First-principles data

glaserite-type Cr2K3NaO8, at 3 GPa
functional: DFT (PBE)
min. optical phonon freq. at Γ (imag. as negative): 33.96 cm⁻¹

TaWS4, sheet, +4.5% biaxial strain in its plane
functional: DFT (PBEsol)
min. optical phonon freq. at Γ (imag. as negative): 105.9 cm⁻¹

Mo3S6Se2Ti, two-dimensional structure, +3% biaxial strain in its plane
functional: DFT (PBE)
remark: doubtful
EA: 5.82 eV

Al4PSb3 (P-43m), +3% uniaxial strain along [111], other dimensions held
functional: PBE+D3
conduction-band effective mass: 0.20 mₑ

Ga3AlAs4 (P3m1), +1.5% uniaxial strain along [0001], other dimensions held
functional: DFT (PBEsol)
average nearest-neighbor distance ⟨dNN⟩: 2.469 Å
shortest Al–neighbor distance in the first coordination shell: 2.465 Å
longest center-to-vertex distance in the Al coordination polyhedron: 2.496 Å

InGaPBi (P3m1)
functional: DFT (PBE)
remark: doubtful
electronic density of states near the Fermi level (within about 0.2 eV): 0.284 states/eV per atom

zinc telluride (F-43m), +2.4% biaxial strain in the (001) plane, other dimensions held
functional: DFT (r2SCAN)
remark: without LO-TO splitting
highest Γ-point phonon frequency: 162 cm⁻¹
observed: unstrained ZnTe (zinc blende, F-43m): highest zone-centre phonon 177 cm⁻¹ (single crystal, 300 K, off-resonance Raman)

B3N2P (Cm)
functional: MACE-MPA-0+D3(BJ) (machine-learned potential)
remark: doubtful: it relaxed to a cell whose proportions differ from the given one's by over 8%
average volume per atom: 7.5 Å³ per atom